DFT results

Q: What does r²SCAN give for Ba2ZrPbO6 (space group Fm-3m) (-0.75% biaxial strain in the (111) plane) (remark: doubtful)?
A: The reciprocal of the direction-averaged inverse hole effective mass is 1.297 m₀.

Q: What does GGA-PBEsol give for argutite (germanium dioxide) (+0.8% uniaxial strain along [100])?
A: The strain energy per atom is 0.298 meV per atom and the uniaxial stress (+ tensile, − compressive) is 1.451 GPa.

Q: What does r2SCAN+D4 give for tetragonal CsAuI$_{3}$ (space group I4/mmm, #139)?
A: The calculated smallest valence-to-conduction band gap at the same k-point is 0.830 eV.
As measured, it has a band gap of 1.06 eV (powder, optical absorption edge).

Q: What does GGA-PBEsol give for cubic perovskite CaMoO$_{3}$ (space group Pm-3m, #221)?
A: The mean density of states in a window of roughly ±0.2 eV centred on E$_{F}$ is 0.363 states/eV per atom.

Q: What does GGA-PBEsol give for ordered Sn$_{0.25}$Si$_{0.75}$O$_{2}$ (space group C2, #5) (remark: doubtful)?
A: The reciprocal of the direction-averaged inverse hole effective mass is 4.149 m₀.

Task: estimate the TASK result for LaSi$_{2}$NbO$_{8}$ (space group I-4m2, #119).
Answer: calculated band gap 2.97 eV

Task: estimate the GGA-PBE result for AuAgPb$_{2}$ (space group Fm-3m, #225).
Answer: mean density of states in a window of roughly ±0.2 eV centred on E$_{F}$ 0.410 states/eV per atom, average Fermi velocity 8.559 10⁵ m/s, G$_{VRH}$ 6.34 GPa, Hill Young's modulus E$_{H}$ 18.35 GPa, second-order elastic constant C$_{11}$ 60.94 GPa and second-order elastic constant C$_{12}$ 56.24 GPa

Task: estimate the r2SCAN+rVV10 result for Hf$_{2}$TiNiSi$_{4}$ (space group Pm, #6).
Answer: cell volume per atom 15.1 Å³/atom

Task: estimate the DFT-LDA result for YInN$_{2}$ (space group Cm, #8) (+3.6% biaxial strain in the (010) plane).
Answer: calculated band gap 0.73 eV

Q: What does r²SCAN give for yttrium chromite (space group Pnma, #62) (-2% biaxial strain in the (100) plane) (remark: not the ground state; doubtful)?
A: The conduction-band effective mass is 1.63 m₀.

Q: What does HSE06@PBE give for KNaMgF$_{4}$ (space group I4mm, #107) (-2.4% biaxial strain in the (001) plane)?
A: The calculated smallest valence-to-conduction band gap at the same k-point is 8.690 eV.

Q: What does GW (G₀W₀@PBE) give for GaScN2 (space group P-4m2)?
A: The calculated smallest valence-to-conduction band gap at the same k-point is 3.760 eV.

Q: What does SCAN give for Sr2TiNbO6 (space group P4/mmm)?
A: The E$_{f}$ is -3.37 eV atom⁻¹.

Task: estimate the DFT-LDA result for HfVO4 (space group Pmc21) (+1% uniaxial strain along [001], other dimensions held).
Answer: mean density of states in a window of roughly ±0.4 eV centred on E$_{F}$ 0.299 states/eV per atom and maximum spin magnetic moment on a single atom 0.808 Bohr magnetons

Task: estimate the GGA-PBE result for ordered Cd$_{0.5}$Mg$_{0.375}$Zn$_{0.125}$Te (space group I-4m2, #119).
Answer: reciprocal of the direction-averaged inverse hole effective mass 0.247 m₀

Task: estimate the r²SCAN result for YSc$_{2}$InN$_{4}$ (space group R-3m, #166).
Answer: cell volume per atom 12.6 Å³/atom

Q: What does HSE give for HfPtS$_{4}$ (space group P2/m, #10)?
A: The calculated smallest valence-to-conduction band gap at the same k-point is 1.938 eV.

Q: What does GGA-PBE give for Zr2SnHfO8 (space group I-42m)?
A: The E$_{f}$ is -2.92 eV atom⁻¹.

Q: What does GGA-PBEsol give for KLaZr2O6 (space group Pmm2) (at 8 GPa)?
A: The distance from K to its farthest first-shell neighbor is 3.493 Å and the dilatation ΔV/V is -4.888 %.

Task: estimate the GGA-PBEsol result for lead titanate (space group R3m, #160).
Answer: E$_{f}$ -2.40 eV atom⁻¹
Experimentally, PbTiO3 (distorted CaTiO3 type, P4mm) has a formation enthalpy of -286.5 kcal/mol, or -2.485 eV/atom (298 K).

Q: What does GGA-PBEsol give for NbW2Mo (space group P2/m) (-1% biaxial strain in the (001) plane)?
A: The mean density of states in a window of roughly ±0.2 eV centred on E$_{F}$ is 0.418 states/eV per atom, the average Fermi velocity is 7.797 10⁵ m/s, the strain energy per atom is 4.724 meV per atom and the average in-plane stress (σ$_{xx}$ + σ$_{yy}$)/2 (tensile > 0) is -4.705 GPa.

Task: estimate the GGA-PBE result for Cu2ScGaO4 (space group P-3m1).
Answer: bulk elastic modulus 138 GPa

Task: estimate the DFT-LDA result for MgSc$_{7}$ (space group P-6m2, #187) (+1.2% biaxial strain in the (0001) plane).
Answer: unit cell dimension a 6.486 Å, c lattice constant 4.987 Å, theoretical density 3.098 g/cc, mean NN distance 3.112 Å, minimum first-shell distance around Mg 3.131 Å and distance from Mg to its farthest first-shell neighbor 3.243 Å

Task: estimate the GW (G₀W₀@PBE) result for indium vanadate (space group Cmmm, #65).
Answer: calculated smallest valence-to-conduction band gap at the same k-point 1.486 eV

Task: estimate the GGA-PBEsol result for ordered VSe$_{0.5}$Te$_{0.5}$ (space group C2/m, #12).
Answer: mean density of states in a window of roughly ±0.2 eV centred on E$_{F}$ 1.064 states/eV per atom, spin polarization near the Fermi level 50.37 % and maximum spin magnetic moment on a single atom 2.078 Bohr magnetons

Q: What does GFN1-xTB (tight binding) give for In5PAs4 (space group I-4m2)?
A: The cell volume per atom is 27.8 Å³/atom.

Q: What does DFT-LDA give for wurtzite gallium arsenide (space group P6$_{3}$mc, #186) (-2.25% uniaxial strain along [11-20])?
A: The average transverse strain is 0.519 %.

Q: What does PBE+U give for NaTlMnO$_{2}$ (space group P2$_{1}$/c, #14)?
A: The net magnetic moment μ is 0.00 Bohr magnetons per atom.

Q: What does r²SCAN give for HfRhSn (space group P-62m, #189)?
A: The mean density of states in a window of roughly ±0.2 eV centred on E$_{F}$ is 0.470 states/eV per atom.

Task: estimate the PET-OMat-S (machine-learned potential) result for fluorite zirconia (at 3 GPa) (remark: without LO-TO splitting).
Answer: ω$_{max}$(Γ) 556 cm⁻¹
Experimentally, ZrO2 (monoclinic, P21/c) at ambient pressure has a highest zone-centre phonon of 757 cm⁻¹ (highest Raman-active mode, Raman spectroscopy).

Task: estimate the GGA-PBEsol result for TiNbO$_{4}$ (space group P-42$_{1}$m, #113).
Answer: mean density of states in a window of roughly ±0.4 eV centred on E$_{F}$ 0.523 states/eV per atom

Q: What does GGA-PBEsol give for NaSn$_{5}$ (space group P-42$_{1}$m, #113)?
A: The cell volume per atom is 28.9 Å³/atom.